1. Si4CSn3 (Pm): r2SCAN E_f 0.33 eV/atom
2. ordered HgCl₀.₅I₀.₅ (No. 107): r2SCAN cell volume per atom 33.4 Å³/atom
3. Al2NP (P3m1): LDA cell volume per atom 14.7 Å³/atom
4. Ti₂HfMoSi₄ (No. 25): r2SCAN density of states N(E) averaged over approximately EF ± 0.2 eV 0.566 states/eV per atom
5. Hf₃SnO₈ (No. 65): GLLB-SC calculated band gap 4.57 eV
6. SnPtS4 (P2/m): PBE0@PBE calculated Eg (direct) 2.310 eV
7. NbMnCoTl (No. 216): PBE (remark: not the ground state) net spin moment 0.87 μB per atom
8. ordered Hf₀.₂₅Ti₀.₇₅Si (No. 47), uniaxial strain ∥ [010]: -1%: PET-OMAD-S (machine-learned potential) cell volume per atom 14.9 Å³/atom
9. Ag₂S (No. 63): PBEsol cell volume per atom 19.3 Å³/atom; vs experimental value: Ag2S (P21/c): volume 17.97 Å³/atom (diffraction)
10. Cs₂Al₂V₂O₉ (No. 2): r2SCAN net spin moment 0.00 μB per atom
11. B1 InN: GFN1-xTB (tight binding) isotropic shear modulus μ (Hill approximation) 72.06 GPa, VRH Young's modulus 181.1 GPa, E − EWZ 123.2 meV/atom, ν (Hill average) 0.257, longitudinal sound speed in the polycrystalline material 5.433 km s⁻¹, transverse sound velocity vt of the polycrystalline aggregate 3.109 km s⁻¹
12. WO₃ (No. 129), ε_biax = -2% in the (001) plane: r2SCAN calculated band gap 0.92 eV; vs experimental value: WO3 (P21/c): band gap 2.7 eV (n-type)
13. ScGa₂B₃N₆ (No. 8): PBEsol average distance from the B site to its 4 nearest neighbors 1.666 Å
14. TiGeO4 (Cmmm), +2% biaxial strain in the (100) plane: PET-MAD-S 1.6 (machine-learned potential) cell volume per atom 10.2 Å³/atom
15. ordered Cd₀.₅Zn₀.₅O (No. 156), pressure: 20 GPa: PBEsol ΔV/V -12.55 %
16. PbGeO₂ (No. 129): rev-vdW-DF2 cell volume per atom 17.6 Å³/atom
17. BaSrZrTiO6 (F-43m), +2% biaxial strain in the (001) plane: r2SCAN strain energy Es 11.18 meV/atom, mean in-plane stress σ∥ (positive = tensile) 6.658 GPa
18. ordered AlSe₀.₅S₀.₅ (No. 187): PBE+D3(BJ) elastic stiffness constant C13 9.58 GPa, elastic stiffness constant C33 36.53 GPa, elastic stiffness constant C44 9.23 GPa
19. argutite (GeO₂), pressure: 5 GPa: PBE isotropic shear modulus μ (Hill approximation) 128.2 GPa, VRH Young's modulus 324.7 GPa, elastic stiffness constant C11 289.2 GPa, elastic stiffness constant C12 180.8 GPa, elastic stiffness constant C13 169.6 GPa; vs experimental value: GeO2 (P42/mnm) at ambient pressure: C11 337.2 GPa (single crystal, ultrasonics); GeO2 (rutile structure, P42/mnm) at ambient pressure: C12 188.2 GPa (298 K), C13 187.4 GPa (298 K); GeO2 (tetragonal, P42/mnm) at ambient pressure: shear modulus 150 GPa, Young's modulus 378 GPa
20. HfGeSi₂O₈ (No. 119): PBE harmonic average of the effective mass of holes over crystal directions 2.148 m_0
21. C₅Si₁₁ (No. 6): PBE density of states N(E) averaged over approximately EF ± 0.4 eV 0.239 states/eV per atom
22. CaInNH₂ (No. 187), pressure: 1 GPa: rev-vdW-DF2 unit cell dimension a 3.522 Å, c 8.772 Å, ρ_calc 3.011 g/cc, mean nearest-neighbour (NN) spacing 2.187 Å, shortest center-to-vertex distance in the Ca coordination polyhedron 2.329 Å, largest Ca–ligand distance in the first coordination shell 2.329 Å
23. Zr5C2N3 (R-3m), -2.25% biaxial strain in the (0001) plane, other dimensions held: PBE mean nearest-neighbour (NN) spacing 2.276 Å, shortest center-to-vertex distance in the N coordination polyhedron 2.262 Å, largest N–ligand distance in the first coordination shell 2.314 Å
24. CoNi3Si8 (Cmmm), +6.75% shear strain between [100] and [001]: PBEsol mean nearest-neighbour (NN) spacing 2.302 Å, shortest center-to-vertex distance in the Si coordination polyhedron 2.288 Å, largest Si–ligand distance in the first coordination shell 2.746 Å